Calculated properties

With GGA-PBEsol, we obtain for HfO4Zn2 (space group Pbam, No. 55) a mean atomic volume of 11.6 Å^3/atom.
Calculations on TiPtSSe3 (space group Pm) (-0.75% biaxial strain in the (100) plane) with r²SCAN+D3(BJ) yield a mean atomic volume of 20.8 Å^3/atom.
With PET-OMat-S (machine-learned potential), we obtain for GaPdRuZr (space group F-43m, No. 216) a mean atomic volume of 16.2 Å^3/atom.
With GGA-PBEsol, we obtain for LaO2Y (space group R-3m, No. 166) a mean atomic volume of 20.4 Å^3/atom.
Calculations on Na2S (space group P42/mnm) with LDA yield a mean atomic volume of 25.8 Å^3/atom. As measured, Na2S (Fm-3m) has a volume of 23.39 Å³/atom (diffraction).
Calculations on MgPRb (space group P4/nmm, No. 129) with GGA-PBEsol yield a mean atomic volume of 26.1 Å^3/atom.
Calculations on Ga2At3 (space group I41/amd) with r²SCAN yield a mean atomic volume of 37.8 Å^3/atom.
With PET-OMAD-S (machine-learned potential), we obtain for CaCdPt2Y (space group C2, No. 5) a mean atomic volume of 21.3 Å^3/atom.